compound, symmetry, case, theory, remark, result, experiment
tetragonal Cd6SnSe7, I4/mmm, -, PET-OMat-S (machine-learned potential), -, G_VRH 27.48 GPa; Young's modulus E in the Hill approximation 70.83 GPa; elastic constant C11 90.00 GPa; elastic constant C12 41.93 GPa; elastic constant C13 35.06 GPa; elastic constant C33 99.16 GPa, -
trigonal WMo3SeTe7, P3m1, +1.5% biaxial strain in the (0001) plane, rVV10, -, atomic volume 26 Å3/atom, -
trigonal Cu2InGaO4, P-3m1, +2% uniaxial strain along [0001], r²SCAN, -, theoretical bandgap 0.6 eV, -
monoclinic CrMnB8, C2/m, -, PW91, -, electronic density of states near the Fermi level (within about 0.2 eV) 0.182 states/eV per atom, -
orthorhombic TiHf2O6, C222, -, optB88-vdW, -, lowest optical phonon frequency at Γ (imaginary shown as negative) -46.43 cm⁻¹, -
hexagonal WCrS4, P-6m2, -, HSE, -, theoretical minimum direct energy gap 0.721 eV, -
HfTi3O8, Cmmm, "+1% biaxial strain in the (001) plane, other dimensions held", GGA-PBEsol, without LO-TO splitting, highest phonon wavenumber at q = 0 (without LO–TO splitting) 773 cm⁻¹, -
TiPBr, P-6m2, +1.5% biaxial strain in the (0001) plane, rVV10, -, atomic volume 24 Å3/atom, -
hexagonal SbTaBi2I2, P-6m2, -, PW91, -, electronic density of states near the Fermi level (within about 0.2 eV) 0.667 states/eV per atom, -
orthorhombic CrW2CN2, Amm2, -, GGA-PBEsol, -, electronic density of states near the Fermi level (within about 0.2 eV) 0.445 states/eV per atom, -
α-SeBr, -, at 6 GPa, r²SCAN, -, orientationally averaged effective hole mass (harmonic average) 0.522 mₑ, -
rhombohedral SnZnS2, R-3m, "+3% uniaxial strain along [0001], other dimensions held", rev-vdW-DF2, -, theoretical minimum direct energy gap 0.919 eV, -
Li2VInO4, P2/m, -, GGA-PBE, -, atomic volume 10 Å3/atom, -
PtCo, C2/m, -, LDA, -, electronic density of states near the Fermi level (within about 0.2 eV) 1.009 states/eV per atom; mean carrier speed at the Fermi energy 3.143 10⁵ m/s; spin polarization near the Fermi level -64.59 %; maximum atom-resolved spin moment 1.939 Bohr magnetons, "PtCo (P4/mmm): ordered moment = 1.7 μB (powder, for Co, neutron diffraction)"
hexagonal Ga2SeS, P-6m2, +2% uniaxial strain along [1-100], revPBE+D3(BJ), -, theoretical bandgap 0.9 eV, -
orthorhombic AuAlMn2O6, Pmm2, at 5 GPa, GGA-PBEsol, -, theoretical bandgap 0.0 eV, -